First-principles data

Compound & Space group & System & measured & Theory & Remark & Result \\
\hline
CsIrTe$_{2}$ & P$\bar{3}$m1 & - & - & PBEsol & - & bulk modulus 51 GPa \\
cubic mercuric telluride & F$\bar{4}$3m & -4.5% biaxial strain in the (001) plane, other dimensions held & HgTe (zinc blende, F-43m): highest zone-centre phonon 116 cm⁻¹ (film, 1.5 K, resonant Raman scattering) & BEEF-vdW & without LO-TO splitting & highest zone-center phonon 116 cm⁻¹ \\
ordered SnS$_{0.4}$Te$_{0.6}$ & Cm & - & - & HSE06 & - & volume 29.6 Å³ per atom \\
ordered Mg$_{0.6}$Zn$_{0.4}$O & R$\bar{3}$m & - & - & r²SCAN & - & mean lattice thermal conductivity at 300 K 10.81 W/(m K); lattice thermal conductivity across the c axis at 300 K 12.68 W/(m K); lattice thermal conductivity along the c axis at 300 K 7.069 W/(m K); mean lattice thermal conductivity at 300 K with a single isotope of each element 11.13 W/(m K) \\
Lu$_{2}$InSe & R$\bar{3}$m & - & - & MS-PBEl & - & density of states within about 0.2 eV of the Fermi level 0.423 states/eV per atom; mean Fermi velocity 5.536 10⁵ m/s \\
Sn7C & P-43m & +3% shear strain between [001] and [110] & - & r²SCAN & - & lowest optical phonon at the zone centre (negative if imaginary) 43.66 cm⁻¹ \\
VMn$_{3}$ & Pm$\bar{3}$m & - & - & r²SCAN & - & volume 11.1 Å³ per atom \\
cubic diamond (carbon) & - & -2.4% biaxial strain in the (110) plane & unstrained C (diamond, Fd-3m): band gap 5.3 eV (298 K) & r²SCAN & - & calculated band gap 3.96 eV \\
LaAlO$_{3}$ (lanthanum aluminum oxide) & Imma & - & LaAlO3 (perovskite): band gap 5.6 eV (d-state bandgap) & HISS & - & calculated band gap 5.94 eV \\
2H-tungsten telluride & P6$_{3}$/mmc & -1% uniaxial strain along [0001] & - & HSE06 & - & calculated smallest direct gap 1.315 eV \\
RbAlAsH & P3m1 & - & - & optPBE-vdW & - & volume 23.6 Å³ per atom \\
PdZr$_{2}$ & I4/mcm & - & - & HSE12s & - & calculated band gap 0.00 eV \\